{"compound": "CaMgO2 (calcium magnesium oxide)", "space_group": "P4/mmm", "method": "rigid-ion Morse (force field)", "volume [Å³ per atom]": 12.0}
{"compound": "In4P2AsSb", "space_group": "Cm", "method": "GFN1-xTB (tight binding)", "volume [Å³ per atom]": 28.6}
{"compound": "Ni5Pd3", "space_group": "Pm", "system": "+2.4% biaxial strain in the (001) plane", "method": "DFT (PBEsol)", "volume [Å³ per atom]": 12.5}
{"compound": "GeHfO8Sn2", "space_group": "Cmm2", "method": "LDA+U", "volume [Å³ per atom]": 11.5}
{"compound": "FeB", "space_group": "I41/amd", "method": "PET-OMat-S (machine-learned potential)", "volume [Å³ per atom]": 8.0, "observed": "FeB (Pnma): volume 8.23 Å³/atom (300 K, diffraction)"}
{"compound": "Ga6InN7", "space_group": "R-3m", "system": "at 6 GPa", "method": "SevenNet-l3i5 (machine-learned potential)", "volume [Å³ per atom]": 10.0}
{"compound": "As2Ga6PSb3", "space_group": "Pm", "method": "PET-MAD-S 1.6 (machine-learned potential)", "volume [Å³ per atom]": 25.3}
{"compound": "HfN2V", "space_group": "P-6m2", "method": "DFT (PBE)", "volume [Å³ per atom]": 10.3}
{"compound": "In2GaAs3", "space_group": "P3m1", "method": "SevenNet-l3i5 (machine-learned potential)", "volume [Å³ per atom]": 27.7}
{"compound": "rocksalt sodium iodide", "system": "at 3 GPa", "method": "r2SCAN meta-GGA", "volume [Å³ per atom]": 29.5, "observed": "NaI (Fm-3m) at ambient pressure: volume 33.90 Å³/atom (diffraction)"}
{"compound": "AuCu3-type Tl3Y", "space_group": "Pm-3m", "method": "r2SCAN meta-GGA", "volume [Å³ per atom]": 26.5, "observed": "volume 25.71 Å³/atom (diffraction)"}
{"compound": "NaHF2 (sodium hydrogen difluoride)", "space_group": "R-3m", "system": "-2.4% uniaxial strain along [0001]", "method": "r2SCAN meta-GGA", "volume [Å³ per atom]": 11.4, "observed": "unstrained NaHF2 (R-3m): volume 11.98 Å³/atom (diffraction)"}